Calculated properties

PET-OMat-S (machine-learned potential) run on TiO2 [P3121, No. 152] finished: V/N = 20 Å³ per atom [measured: TiO2 (P42/mnm): volume = 10.40 Å³/atom (diffraction)]